{"formula": "ε-GaTe", "xc": "rev-vdW-DF2", "volume [Å³/atom]": 31, "experimental value": "GaTe (C2/m): volume 29.94 Å³/atom (diffraction)"}
{"formula": "ordered W₀.₂₅Mo₀.₇₅S₂", "sg": "Imm2", "case": "-2.25% biaxial strain in the (010) plane", "xc": "PBE+D3(BJ)", "volume [Å³/atom]": 17}
{"formula": "K₂Fe₂ZnO₄", "sg": "C2/c", "xc": "PBE+U", "volume [Å³/atom]": 16}
{"formula": "Sn₂CGe", "sg": "Pmn2₁", "case": "at 2 GPa", "xc": "LDA", "volume [Å³/atom]": 20}
{"formula": "CdO", "sg": "Fm-3m", "case": "-0.8% uniaxial strain along [110]", "xc": "PBE", "volume [Å³/atom]": 14, "experimental value": "unstrained CdO (Fm-3m): volume 12.94 Å³/atom (diffraction)"}
{"formula": "Co4GeSi", "sg": "Pmc21", "xc": "PBEsol", "volume [Å³/atom]": 11}
{"formula": "linnaeite (Co₃S₄)", "case": "+1.6% uniaxial strain along [001]", "xc": "r2SCAN", "volume [Å³/atom]": 14, "experimental value": "unstrained Co3S4 (Fd-3m): volume 14.84 Å³/atom (diffraction)"}
{"formula": "ordered In₀.₁₂₅Ga₀.₈₇₅Se", "sg": "P3m1", "xc": "PBE+D3(BJ)", "volume [Å³/atom]": 25}
{"formula": "TaMn₂ Laves phase", "xc": "PET-OMat-S (machine-learned potential)", "volume [Å³/atom]": 13, "experimental value": "volume 13.26 Å³/atom (diffraction)"}
{"formula": "LaGaSc₂O₆", "sg": "R3", "case": "-2.4% biaxial strain in the (10-10) plane", "xc": "PBE", "volume [Å³/atom]": 12}
{"formula": "TlCu7O4", "sg": "C2/m", "xc": "PBEsol", "volume [Å³/atom]": 14}
{"formula": "Ti2GeSiO8", "sg": "C2/m", "xc": "LAK", "volume [Å³/atom]": 10}
{"formula": "ordered Co₂Hf₀.₅Zr₀.₅Si₂", "sg": "C2/m", "xc": "SevenNet-0 (machine-learned potential)", "volume [Å³/atom]": 13}
{"formula": "Ni₃Sn₄", "sg": "C2/m", "case": "-2% biaxial strain in the (100) plane", "xc": "PBEsol", "volume [Å³/atom]": 17, "experimental value": "unstrained Ni3Sn4 (C2/m): volume 17.86 Å³/atom (diffraction)"}
{"formula": "ordered Sn₀.₅Ge₀.₂₅Si₀.₂₅", "sg": "Pmm2", "xc": "GFN1-xTB (tight binding)", "volume [Å³/atom]": 28}
{"formula": "δ′-NbN", "sg": "P63/mmc", "xc": "SevenNet-0 (machine-learned potential)", "volume [Å³/atom]": 11, "experimental value": "volume 10.55 Å³/atom (diffraction)"}
{"formula": "ordered In₀.₆₂₅Ga₀.₃₇₅Te₀.₃₇₅Se₀.₆₂₅", "sg": "Cm", "case": "-2% uniaxial strain along [010]", "xc": "SevenNet-l3i5+D3(BJ) (machine-learned potential)", "volume [Å³/atom]": 30}
{"formula": "Cu₂HgSnS₄", "sg": "I-42m", "xc": "SevenNet-l3i5+D3(BJ) (machine-learned potential)", "volume [Å³/atom]": 21}
{"formula": "IrNi₇Ge₂Si₆", "sg": "Pm", "case": "+2% biaxial strain in the (001) plane", "xc": "PBE", "volume [Å³/atom]": 13}
{"formula": "ordered Cs₁.₅Rb₁.₅OBr", "sg": "Fmmm", "xc": "PBE", "volume [Å³/atom]": 38}
{"formula": "TiNb₂Se₆", "sg": "R-3", "xc": "LDA", "volume [Å³/atom]": 21}
{"formula": "Cs2ZrF4Cl2", "sg": "P4/mmm", "xc": "r2SCAN", "volume [Å³/atom]": 26}
{"formula": "LiCu₂CrO₃", "sg": "P4₂/mnm", "xc": "PBE+U", "volume [Å³/atom]": 11}
{"formula": "MoW₂O₉", "sg": "Cmmm", "xc": "PBEsol", "volume [Å³/atom]": 15}
{"formula": "GaB2N3", "sg": "Fmm2", "xc": "rVV10", "volume [Å³/atom]": 11}
{"formula": "Fe₃Co₂Ni₇", "sg": "Pmmm", "case": "-3% biaxial strain in the (001) plane", "xc": "EAM (force field)", "volume [Å³/atom]": 11}
{"formula": "LaRh₂As₂", "sg": "P4/nmm", "xc": "vdW-DF", "volume [Å³/atom]": 20}
{"formula": "SnPbSSe", "sg": "Pm", "case": "-0.75% uniaxial strain along [010]", "xc": "rev-vdW-DF2", "volume [Å³/atom]": 27}
{"formula": "ScGaO₃", "sg": "Pnma", "case": "-0.75% uniaxial strain along [001]", "xc": "PET-MAD-S 1.6 (machine-learned potential)", "volume [Å³/atom]": 10}
{"formula": "NaCuZnO₂", "sg": "I4mm", "case": "at 7.5 GPa", "xc": "SevenNet-l3i5 (machine-learned potential)", "volume [Å³/atom]": 12}
{"formula": "GaN", "case": "+2% biaxial strain in the (0001) plane", "xc": "LDA", "volume [Å³/atom]": 12, "experimental value": "unstrained GaN (P63mc): volume 11.52 Å³/atom (diffraction)"}
{"formula": "hexagonal MoP", "xc": "PET-OMAD-S (machine-learned potential)", "volume [Å³/atom]": 14, "experimental value": "volume 14.35 Å³/atom (diffraction)"}